According to r²SCAN, CsPbCl₃ (R3m) has an average ε_∞ of 3.642 and a directionally averaged long-wavelength refractive index of 1.909.
At the PBE level, a (110) slab of rock-salt HfC (Fm-3m) (slab thickness = 8.1 Å) shows a work function φ of 3.62 eV. In the lab, HfC (Fm-3m) shows a work function of 3.47 eV (298 K).
At the PBE level, a (100) slab of WIrO₄ (Cmmm) (slab thickness = 9.9 Å) shows a work function φ of 5.48 eV.
At the PBE0@PBE level, the (11-20) surface of CdZnSSe (P3m1) (8.1 Å film) shows an electron affinity (EA) of 3.39 eV.
According to PBE+D3(BJ), an ultrathin sheet of ordered Hf₀.₇₅Zr₀.₂₅Se₂ (C2/m) (number of layers: 2) has a cleaving energy of 0.47 J m⁻².
At the PBE level, the (001) surface of MnP-type PdSi (Pnma) (12.4 Å film) shows a work function φ of 4.60 eV.
According to PBEsol, a (100) slab of TiMoN (I-4m2) (slab thickness = 6.3 Å) has a work function φ of 3.94 eV.
At the HSE06@PBE level, the (10-10) surface of wurtzite AlP (P63mc) (13.3 Å film) shows an electron affinity (EA) of 3.65 eV.
According to PBE, Mo₆GaSb (Pm-3) has a D(E) averaged from about 0.4 eV below to about 0.4 eV above E_F of 0.552 states/eV per atom.
At the PBE0@PBE level, a (010) slab of In₂O₃ (Pbcn) (slab thickness = 5.5 Å) shows an electron affinity (EA) of 5.24 eV. Experiment gives In2O3 (Ia-3) an electron affinity of 4.45 eV.
According to PBEsol, ZnCdSn₂O₆ (R3) has a CBM effective mass of 0.17 m0.
According to revTPSS, Sn₂Si₄C₅Ge (Pm) has a D(E) averaged from about 0.4 eV below to about 0.4 eV above E_F of 0.087 states/eV per atom.
According to PBEsol, a (11-20) slab of CsNiCl₃ (P6₃/mmc) (slab thickness = 14.2 Å) has an electron affinity (EA) of 4.70 eV.
According to r²SCAN, a (11-20) slab of ordered Ga₀.₄Al₀.₆Sb (Cm) (slab thickness = 8.7 Å) has a valence band maximum below the vacuum level of 4.96 eV.
At the PBEsol level, a (100) slab of AuTlSe₂ (I-4m2) (slab thickness = 9.2 Å) shows a work function φ of 4.62 eV.
According to PBE+D3(BJ), HfPt₂Se₆ (P-3m1) has an a-axis lattice constant of 3.736 Å and a unit cell dimension c of 16.03 Å.
At the MACE-MPA-0 (machine-learned potential) level, Y₂AlGaO₆ (R3) shows a Hill-averaged shear modulus G_H of 77.35 GPa, a Young's modulus E in the Hill approximation of 191.4 GPa, an elastic constant C11 of 317.9 GPa, an elastic constant C12 of 146.9 GPa, an elastic constant C13 of 60.62 GPa and an elastic constant C33 of 111.8 GPa.
At the PBEsol level, a (10-10) slab of Sc₂CO (R-3m) (slab thickness = 5.6 Å) shows a work function φ of 3.74 eV.
According to HSE06@PBE, ordered Ga₀.₅Al₀.₅N (C222) (-1.5% biaxial strain in the (110) plane ({100} of the parent cubic lattice)) has a calculated largest energy gap near the Fermi level of 4.255 eV and a calculated electronic gap between occupied and empty levels of 4.255 eV.
According to LDA, Ti_Ga in AgGaTe₂ (I-42d) (1 out of 8) has a calculated electronic gap between occupied and empty levels of 0.000 eV.
According to PBE+D3(BJ), a neutral O interstitial in K (Fm-3m) (27-atom cell) has a D(E) averaged from about 0.4 eV below to about 0.4 eV above E_F of 0.687 states/eV per atom.
At the r²SCAN level, a (11-20) slab of MgZn₄SSe₄ (R3m) (slab thickness = 8.0 Å) shows an electron affinity (EA) of 3.41 eV.
According to PET-OMat-S (machine-learned potential), RuCoAl2 (P4/mmm) has an elastic constant C44 of 120.9 GPa, a ν_VRH of 0.262, a longitudinal acoustic velocity (polycrystalline average) of 6.715 km s⁻¹, a polycrystalline transverse sound velocity of 3.813 km s⁻¹ and a θ_D^el of 541.6 K.
At the PBE level, the (110) surface of CsCl (Pm-3m) (14.0 Å film) (remark: doubtful: it includes the strain energy of another functional's geometry) shows a surface energy γ of 0.10 J m⁻².
According to LDA, AgCuSn (I4/mmm) (remark: doubtful: it includes the strain energy of another functional's geometry) has an E_form of 0.10 eV/atom.
According to rSCAN, a (11-20) slab of GaAlAsSb (P3m1) (slab thickness = 8.4 Å) (remark: doubtful: it includes the strain energy of another functional's geometry) has a surface energy γ of 0.50 J m⁻².
According to HSE06, In₂Ga₃AlN₆ (Pm) has a calculated E_gap of 1.67 eV.
At the PBE0@PBE level, Cd₃HgZnTe₅ (Cm) shows a calculated direct gap E_g,dir of 1.857 eV.
At the HSE06 level, a neutral O vacancy (site 3 of 3) in ZnV2O6 (C2) (36-atom cell) (remark: doubtful) shows a calculated largest energy gap near the Fermi level of 1.470 eV. As measured, undoped ZnV2O6 (C2/m) has a band gap of 2.09 eV (powder, diffuse reflectance).
According to PBEsol, a (11-20) slab of In₂NP (R3m) (slab thickness = 7.6 Å) has a surface energy γ of 0.56 J m⁻².
According to HSE06, a neutral Sc vacancy in ScInN2 (R-3m) (28-atom cell) (remark: doubtful) has a net μ_spin per cell of 3 Bohr magnetons.
According to PBE, a (110) slab of InAs (thickness of about 9 Å, with substitution of the outermost As by P) has a mean distance to the closest neighbouring atom of 2.599 Å, a z_max − z_min of the atomic positions of 6.820 Å and a distance from a substituent to the closest unsubstituted atom of the slab of 2.581 Å.